formula; symmetry; case; theory; result; measured
Cl4 K2 O2 Os1 (1 0 1); I4/mmm, tetragonal; 5.4 Å film; DFT (LDA); calculated smallest direct gap 1.563 eV; -
Li1 Na1 Se2 Zn1 (1 1 0); C2/m, monoclinic; 15.2 Å film; DFT-HSE06; calculated smallest direct gap 2.774 eV; -
In2 P4 Sr3 (0 0 1); Pnnm, orthorhombic; 4.3 Å film; DFT-HSE06; calculated smallest direct gap 1.556 eV; -
SnTeS4; P2/m; -; PBEsol+D3(BJ); calculated smallest direct gap 1.168 eV; -
Be1 Cd1 Se2 (0 1 0); Pmc21, orthorhombic; 13.9 Å film; DFT-HSE06; calculated smallest direct gap 2.658 eV; -
Al1 N6 Sc2 Y3 (0 1 0); C2/m, monoclinic; 9.8 Å film; DFT-PBEsol; calculated smallest direct gap 1.058 eV; -
InAl4Sb5; I-4m2; (100) surface, 4.4 Å film; HISS+SOC; calculated smallest direct gap 1.993 eV; -
Li1 Lu1 S1 Te1 (11-20); P3m1, trigonal; 8.2 Å film; HISS+SOC; calculated smallest direct gap 3.389 eV; -
KBH4; P42/nmc; (001) surface, 6.5 Å film; DFT-PBEsol; calculated smallest direct gap 5.760 eV; -
TaOsSb; F-43m; (110) surface, 13.1 Å film; HSEsol; calculated smallest direct gap 0.575 eV; -
S1 Se1 W1; Pnma, orthorhombic; -; HSE06+D3(BJ); "calculated smallest direct gap 1.911 eV; m_h* (harmonic average over directions) 0.696 m_e"; S1 Se1 W1 (alloy, P63/mmc): optical gap 1.77 eV (1 layer, micro-photoluminescence peak)
Br1 I1 Li2 (0 1 0); Cm, monoclinic; 10.8 Å film; DFT-PBEsol; calculated smallest direct gap 4.464 eV; -